Computed values

Task: estimate the LDA result for CSnO4 (R-3m, No. 166) (under 8 GPa pressure) (remark: doubtful).
Answer: density of states N(E) averaged over approximately E_F ± 0.4 eV 0.321 states/eV per atom

Task: estimate the PBEsol result for Ruddlesden–Popper Sr3Co2O5Cl2.
Answer: density of states N(E) averaged over approximately E_F ± 0.4 eV 0.561 states/eV per atom and spin polarization ratio near the Fermi energy -66.94 %

Q: What does PBEsol give for Mo7CrN8 (P3m1, No. 156) (remark: doubtful: the average over energy may be far from the value at the Fermi level itself, and can even change the other way)?
A: The density of states N(E) averaged over approximately E_F ± 0.4 eV is 0.437 states/eV per atom.

Task: estimate the PBE+D3(BJ) result for ordered WVS2.5Te1.5 (Cm, No. 8) (biaxial ε_∥ = -2.4%, (100) plane) (remark: doubtful).
Answer: density of states N(E) averaged over approximately E_F ± 0.4 eV 0.503 states/eV per atom

Q: What does PBE give for SrRuO3 (Pnma, No. 62) (under uniaxial strain of -3% in the [001] direction, other dimensions fixed)?
A: The density of states N(E) averaged over approximately E_F ± 0.4 eV is 0.809 states/eV per atom.

Task: estimate the PBE+D3(BJ) result for ordered W0.5Mo0.5S2 (P21/m, No. 11) (remark: doubtful: the average over energy may be far from the value at the Fermi level itself, and can even change the other way).
Answer: density of states N(E) averaged over approximately E_F ± 0.4 eV 0.308 states/eV per atom

Q: What does PBEsol give for ThB12 (Fm-3m, No. 225)?
A: The density of states N(E) averaged over approximately E_F ± 0.4 eV is 0.128 states/eV per atom.

Task: estimate the rSCAN result for Li3FeN2 (Ibam, No. 72) ([001], [100] shear strain component = +3.6%).
Answer: density of states N(E) averaged over approximately E_F ± 0.4 eV 0.388 states/eV per atom, spin polarization ratio near the Fermi energy 44.94 % and highest spin moment of any atom 1.979 μB

Task: estimate the r2SCAN result for ThMoB4 (Cmmm, No. 65).
Answer: density of states N(E) averaged over approximately E_F ± 0.4 eV 0.330 states/eV per atom

Q: What does r²SCAN+D4 give for Sb (P4/mmm, No. 123) (remark: doubtful)?
A: The density of states N(E) averaged over approximately E_F ± 0.4 eV is 0.526 states/eV per atom and the energy per atom referenced to the Pm-3m structure is -8.10 meV per atom.

Task: estimate the GFN1-xTB (tight binding) result for GeSi6C7 (R3m, No. 160) (under 4.5 GPa pressure).
Answer: density of states N(E) averaged over approximately E_F ± 0.4 eV 0.234 states/eV per atom

Task: estimate the WC result for Mo2Ni3P (P63/mmc, No. 194).
Answer: density of states N(E) averaged over approximately E_F ± 0.4 eV 0.844 states/eV per atom

Task: estimate the PBEsol result for Mo8N5 (P-4m2, No. 115).
Answer: density of states N(E) averaged over approximately E_F ± 0.4 eV 0.586 states/eV per atom

Q: What does PBE+D3 give for Zn3Al2Ge3N8 (Cmm2, No. 35) (under 5 GPa pressure) (remark: doubtful)?
A: The density of states N(E) averaged over approximately E_F ± 0.4 eV is 0.022 states/eV per atom.

Task: estimate the PBEsol+SOC result for TaWMo2Si8 (Pmmm, No. 47).
Answer: density of states N(E) averaged over approximately E_F ± 0.4 eV 0.221 states/eV per atom

Q: What does r²SCAN+rVV10 give for ordered Ta0.5Nb0.5MoS4 (Pm, No. 6) (-2.4% uniaxial deformation along [010])?
A: The density of states N(E) averaged over approximately E_F ± 0.4 eV is 0.461 states/eV per atom.

Task: estimate the PBE result for Ge3Si5C4 (Pm).
Answer: density of states N(E) averaged over approximately E_F ± 0.4 eV 0.179 states/eV per atom

Q: What does PBE give for CoNiO2 (P2/m, No. 10) (biaxial ε_∥ = -2%, (010) plane) (remark: doubtful: the run may have ended in a false, metastable or unconverged electronic or spin state)?
A: The density of states N(E) averaged over approximately E_F ± 0.4 eV is 0.870 states/eV per atom, the highest spin moment of any atom is 2.400 μB and the energy difference ΔE with respect to the unstrained lattice is 6.949 meV per atom.

Task: estimate the PBEsol result for Sr4MoFe3O12 (P4/mmm) (-3% uniaxial strain along [100]).
Answer: density of states N(E) averaged over approximately E_F ± 0.4 eV 0.315 states/eV per atom, spin polarization ratio near the Fermi energy -34.66 %, highest spin moment of any atom 3.035 μB and uniaxial tensile stress (negative in compression) -6.050 GPa

Task: estimate the r2SCAN result for Mn2Fe3Ni7 (Fmmm, No. 69) (remark: doubtful: it relaxed to a cell whose proportions differ from the given one's by over 8%).
Answer: density of states N(E) averaged over approximately E_F ± 0.4 eV 0.590 states/eV per atom, spin polarization ratio near the Fermi energy -52.15 % and highest spin moment of any atom 3.570 μB

In experiments on Sr3Fe2O5Br2 (I4/mmm), the ordered moment is 4.08 μB (for Fe, 4 K, neutron powder diffraction).
Task: estimate the optB88-vdW result for Sr3Fe2O5Br2 (I4/mmm, No. 139) (remark: not the ground state).
Answer: density of states N(E) averaged over approximately E_F ± 0.4 eV 0.336 states/eV per atom, spin polarization ratio near the Fermi energy -25.65 % and highest spin moment of any atom 3.286 μB

Q: What does GFN1-xTB (tight binding) give for WMo2VS8 (Pmm2)?
A: The density of states N(E) averaged over approximately E_F ± 0.4 eV is 0.439 states/eV per atom.

Q: What does PBE give for Sc2Pt8GaSb (R3m, No. 160) (under 3 GPa pressure)?
A: The density of states N(E) averaged over approximately E_F ± 0.4 eV is 0.453 states/eV per atom.

Q: What does GFN1-xTB (tight binding) give for NbWMo2Se8 (P3m1) (-3% biaxial strain in the (0001) plane, other dimensions held)?
A: The density of states N(E) averaged over approximately E_F ± 0.4 eV is 0.298 states/eV per atom, the energy difference ΔE with respect to the unstrained lattice is 17.85 meV per atom and the ⟨σ_∥⟩ (tension positive) is -5.311 GPa.

Task: estimate the PBEsol result for TiCo6Ge6 (P6/mmm) (-4.5% biaxial strain in the (0001) plane, other dimensions held).
Answer: density of states N(E) averaged over approximately E_F ± 0.4 eV 0.714 states/eV per atom and ⟨σ_∥⟩ (tension positive) -25.57 GPa

Task: estimate the PBE result for BaFe2Al9 (P6/mmm, No. 191) (biaxial ε_∥ = -1%, (0001) plane) (remark: doubtful).
Answer: density of states N(E) averaged over approximately E_F ± 0.4 eV 0.533 states/eV per atom

Task: estimate the PBEsol result for Fe3TeO6 (R-3) (remark: not the ground state).
Answer: density of states N(E) averaged over approximately E_F ± 0.4 eV 0.515 states/eV per atom, spin polarization ratio near the Fermi energy -94.01 % and highest spin moment of any atom 3.594 μB

Task: estimate the LDA result for Sc4Co7Ge6 (Im-3m, No. 229) (under uniaxial strain of +1.6% in the [111] direction, other dimensions fixed).
Answer: density of states N(E) averaged over approximately E_F ± 0.4 eV 0.602 states/eV per atom, energy difference ΔE with respect to the unstrained lattice 3.327 meV per atom and uniaxial tensile stress (negative in compression) 4.898 GPa

Q: What does PBEsol give for ordered Hf0.5Ti0.5NbO4 (Pm, No. 6) (-1.2% uniaxial deformation along [100])?
A: The density of states N(E) averaged over approximately E_F ± 0.4 eV is 0.459 states/eV per atom, the energy difference ΔE with respect to the unstrained lattice is 0.714 meV per atom and the uniaxial tensile stress (negative in compression) is -1.427 GPa.

Q: What does r2SCAN give for Co5Pt2SiGe3 (P-6m2, No. 187) (under 6 GPa pressure)?
A: The density of states N(E) averaged over approximately E_F ± 0.4 eV is 0.508 states/eV per atom, the spin polarization ratio near the Fermi energy is -34.94 % and the highest spin moment of any atom is 1.795 μB.

Q: What does PBEsol give for PbGe2WO8 (Cmm2, No. 35)?
A: The density of states N(E) averaged over approximately E_F ± 0.4 eV is 0.220 states/eV per atom.

Task: estimate the optB88-vdW result for LaIBr (P63mc, No. 186) (remark: doubtful).
Answer: density of states N(E) averaged over approximately E_F ± 0.4 eV 0.851 states/eV per atom